First-principles data

## N6Ti3V2Zr (Pmm2), -1.6% biaxial strain parallel to (001)
GFN1-xTB (tight binding) results
mean atomic volume: 9 Å³/atom

## ordered HfGe0.5Sn0.5 (R3m)
DFT (PBE) results
mean density of states in a window of roughly ±0.2 eV centred on E_F: 0.609 states/eV per atom
average band velocity magnitude at E_F: 2.728 10⁵ m/s

## AgIn2Sn2 (Fmm2)
TPSS results
ΔH_f: 0.0 eV atom⁻¹

## ilmenite-type MnGeO3 (R-3), at 10 GPa
rigid-ion Morse (force field) results
mean atomic volume: 10 Å³/atom
experiment: MnGeO3 (Pbca) at ambient pressure: volume 12.20 Å³/atom (diffraction)

## AuIn2Sn (P3m1)
DFT (PBE) results
ΔH_f: 0.0 eV atom⁻¹

## S5Ta2 (P2/m), external pressure of 3 GPa
DFT-LDA results
mean atomic volume: 22 Å³/atom

## Ge5HfPb4 (I-4)
DFT (PBEsol) results
mean atomic volume: 31 Å³/atom

## GaGe2SbTe5 (P3m1), external pressure of 3 GPa
rev-vdW-DF2 results
cell length a: 4.122 Å
lattice parameter c: 16.28 Å
mass density: 6.756 g/cm³
mean nearest-neighbour distance: 2.889 Å
distance from germanium to the closest atom in its first coordination shell: 2.898 Å
longest Ge bond length in the first coordination shell: 2.937 Å